Ag₃Cu₉Ti₄ [Pm3̄m, #221] by DFT (PBEsol) => calculated band gap 0.00 eV
Mg4FeRh5 [P4/mmm] by HSE06 hybrid DFT => calculated band gap 0.00 eV
Hg₃Cd₂STe₄(010) slab [Cm, #8], 6.8 Å film by optPBE-vdW => calculated band gap 0.96 eV
ZrCoCu2 [I4/mmm] by HSE06 hybrid DFT => calculated band gap 0.00 eV
WNiCa₂O₆ [P2₁/c, #14] by vdW-DF-cx => calculated band gap 0.77 eV
Sc₆CN₂(100) slab [C2/m, #12], 6.9 Å film by HSEsol => calculated band gap 0.00 eV
NbS2 [P42/mnm] by r2SCAN meta-GGA => calculated band gap 0.00 eV [measured: NbS2 (P63/mmc): band gap = 0 eV (a metal, no gap)]
Mg2La2Bi2O [I4/mmm] by r2SCAN meta-GGA => calculated band gap 0.00 eV